Co₂Pt₃PdNi₂ [Pmm2], -3% biaxial strain in the (100) plane, other dimensions held
functional: PBE
average distance from each atom to its closest neighbor: 2.551 Å
shortest Pd–neighbor distance in the first coordination shell: 2.579 Å
longest Pd–neighbour distance in the first coordination sphere: 2.699 Å

rutile-type zirconia, +2.4% biaxial strain in the (100) plane
functional: rigid-ion Morse (force field)
elastic strain energy: 14.06 meV atom⁻¹
⟨σ_∥⟩ (tension positive): 7.241 GPa

ordered Na₀.₂₅Li₁.₇₅O [Cm], +0.5% biaxial strain in the (010) plane
functional: revTPSS
remark: doubtful
harmonic mean of the directional hole effective masses: 2.362 mₑ

NaLaSn₂O₆ [I-42m]
functional: SevenNet-0 (machine-learned potential)
lowest Γ-point phonon frequency excluding acoustic modes (imaginary reported as negative): -142.3 cm⁻¹

BaGa2As2 [P21/c], -1.5% biaxial strain in the (010) plane
functional: PBEsol
cell volume per atom: 25 Å^3/atom
measured: unstrained BaGa2As2 (P21/c): volume = 25.62 Å³/atom (200 K, diffraction)

antiperovskite Fe3RhN [Pm-3m], -0.5% biaxial strain in the (001) plane
functional: PBEsol
N(E) within ~0.2 eV of E_F: 1.115 states/eV per atom
electron spin polarization in an energy window around E_F: -14.00 %
max. atomic spin moment m_s: 2.374 μB
elastic strain energy: 0.774 meV atom⁻¹
⟨σ_∥⟩ (tension positive): -2.112 GPa

yttrium orthoferrite [R-3]
functional: MACE-MPA-0 (machine-learned potential)
lowest Γ-point phonon frequency excluding acoustic modes (imaginary reported as negative): -111.3 cm⁻¹

rock-salt GaN [Fm-3m]
functional: LDA
ν_H: 0.224
longitudinal sound velocity v_l (polycrystalline): 8.297 km s⁻¹
isotropic aggregate V_S: 4.951 km s⁻¹
Debye characteristic temperature from elastic data: 775.3 K
measured: GaN (P63mc): Poisson's ratio = 0.255 (isotropic average of measured elastic constants), longitudinal speed of sound = 7.8 km/s (from the single-crystal elastic constants), transverse speed of sound = 4.44 km/s (from the single-crystal elastic constants); GaN (wurtzite, P63mc): Debye temperature = 600 K

WVSe₄ [P-6m2]
functional: LDA
N(E) within ~0.2 eV of E_F: 0.373 states/eV per atom
electron spin polarization in an energy window around E_F: -20.63 %
max. atomic spin moment m_s: 0.643 μB

MgZn2O3 [Cmc21]
functional: LDA
unit-cell parameter a: 9.610 Å
unit cell dimension b: 5.549 Å
lattice parameter c: 5.130 Å
theoretical density: 4.930 g/cm3
average distance from each atom to its closest neighbor: 1.946 Å
shortest O–neighbor distance in the first coordination shell: 1.944 Å

TaTi3S8 [P-3m1]
functional: GFN1-xTB (tight binding)
remark: doubtful: it relaxed to a cell whose proportions differ from the given one's by over 8%; without LO-TO splitting
highest-frequency Γ mode without LO–TO splitting: 341 cm⁻¹

Pd₂Ag₃ [P4/mmm]
functional: PET-OMat-S (machine-learned potential)
lowest Γ-point phonon frequency excluding acoustic modes (imaginary reported as negative): 52.45 cm⁻¹